{"formula": "Zr2Ni2In", "sg": "Cmmm, #65", "xc": "r2SCAN+rVV10", "V/N [A^3/atom]": 17.4}
{"formula": "Hf6CrSnPb", "sg": "P-6, #174", "xc": "PET-OMat-S (machine-learned potential)", "V/N [A^3/atom]": 21.5}
{"formula": "HfSn2S2Te3Se", "sg": "P1, #1", "xc": "r2SCAN+D3(BJ)", "remark": "doubtful: it relaxed to a cell whose proportions differ from the given one's by over 8%", "V/N [A^3/atom]": 29.0}
{"formula": "K3CdH5", "sg": "I4/mcm, #140", "xc": "PBEsol+D3", "V/N [A^3/atom]": 17.5}
{"formula": "Ra2TeH2", "sg": "I4/mmm, #139", "xc": "GGA-PBEsol", "V/N [A^3/atom]": 28.0}
{"formula": "Pb2GeTe3", "sg": "C2/m, #12", "xc": "GGA-PBEsol", "V/N [A^3/atom]": 30.8}
{"formula": "ZrPdPtSi2", "sg": "I-4m2, #119", "xc": "r2SCAN meta-GGA", "V/N [A^3/atom]": 16.0}
{"formula": "NiSiSe", "sg": "Pca21, #29", "xc": "r2SCAN+rVV10", "V/N [A^3/atom]": 15.2}
{"formula": "Y2ZrC3", "sg": "C2/m, #12", "xc": "r2SCAN meta-GGA", "V/N [A^3/atom]": 15.2}
{"formula": "VSe2H", "sg": "R3m", "xc": "vdW-DF3-opt1", "V/N [A^3/atom]": 14.8}
{"formula": "MnRhSb", "sg": "F-43m, #216", "lab value": "volume = 19.34 Å³/atom (diffraction)", "xc": "GGA-PBEsol", "V/N [A^3/atom]": 18.1}
{"formula": "CsKS", "sg": "P4/nmm", "xc": "r2SCAN+D3(BJ)", "V/N [A^3/atom]": 35.1}
{"formula": "CaMg3F8", "sg": "Pm-3m, #221", "xc": "r2SCAN meta-GGA", "V/N [A^3/atom]": 10.8}
{"formula": "LaZn4", "sg": "Cmcm, #63", "lab value": "volume = 20.01 Å³/atom (296 K, diffraction)", "xc": "r2SCAN meta-GGA", "V/N [A^3/atom]": 19.3}
{"formula": "AuCu8", "sg": "I4/mmm, #139", "xc": "GGA-PBEsol", "V/N [A^3/atom]": 12.0}
{"formula": "YRu4Sn6", "sg": "I-42m, #121", "xc": "r2SCAN meta-GGA", "V/N [A^3/atom]": 21.0}
{"formula": "Sc3Co2Zn", "sg": "P4/mmm, #123", "xc": "GGA-PBEsol", "V/N [A^3/atom]": 15.7}
{"formula": "WMoSiGe3", "sg": "Amm2, #38", "xc": "GGA-PBEsol", "V/N [A^3/atom]": 14.5}
{"formula": "Ti3Te", "sg": "Pm-3n, #223", "xc": "GGA-PBEsol", "V/N [A^3/atom]": 16.9}
{"formula": "Ba3Sr5Ca2Zn2", "sg": "Imm2, #44", "xc": "HISS", "V/N [A^3/atom]": 48.5}
{"formula": "Mn2Co3Ge", "sg": "Cmmm, #65", "xc": "GGA-PBEsol", "V/N [A^3/atom]": 11.3}
{"formula": "Bi2SSe2", "sg": "R3m, #160", "xc": "rVV10", "V/N [A^3/atom]": 28.9}
{"formula": "HfNi6Sb", "sg": "P4/mmm", "xc": "SevenNet-l3i5 (machine-learned potential)", "V/N [A^3/atom]": 12.9}
{"formula": "MgTiAu4", "sg": "P4/mmm, #123", "xc": "PET-OMAD-S (machine-learned potential)", "V/N [A^3/atom]": 16.7}